{"formula": "Sr₂CuInO₃S", "sg": "P4/nmm", "case": "+0.8% biaxial strain in the (001) plane", "xc": "HSE06", "length of lattice vector a [Å]": 4.125, "c [Å]": 15.43, "volumetric mass density [g cm⁻³]": 5.487, "mean nearest-neighbour (NN) spacing [Å]": 2.268, "shortest In nearest-neighbour distance [Å]": 2.080, "maximum distance from In to its first-shell neighbors [Å]": 2.093, "experimental value": "unstrained Sr2CuInO3S (P4/nmm): a = 4.092 Å (powder XRD)"}
{"formula": "VIrSb", "sg": "F4̄3m", "case": "at 2.5 GPa", "xc": "r²SCAN", "length of lattice vector a [Å]": 6.047, "volumetric mass density [g cm⁻³]": 10.96, "mean nearest-neighbour (NN) spacing [Å]": 2.619, "Ir-site bond length averaged over the 8 nearest neighbours [Å]": 2.619}
{"formula": "Ge₂STe", "sg": "Cm", "case": "+0.5% biaxial strain in the (001) plane", "xc": "PBEsol", "length of lattice vector a [Å]": 7.165, "lattice parameter b [Å]": 4.001, "c [Å]": 6.781, "volumetric mass density [g cm⁻³]": 5.525, "mean nearest-neighbour (NN) spacing [Å]": 2.588, "shortest Te nearest-neighbour distance [Å]": 2.794}
{"formula": "MgCdZn₂Se₂S₂", "sg": "C2", "case": "-2.25% biaxial strain in the (001) plane", "xc": "HSE06", "length of lattice vector a [Å]": 12.59, "lattice parameter b [Å]": 5.581, "c [Å]": 5.844, "volumetric mass density [g cm⁻³]": 4.406, "mean nearest-neighbour (NN) spacing [Å]": 2.411, "shortest Se nearest-neighbour distance [Å]": 2.464}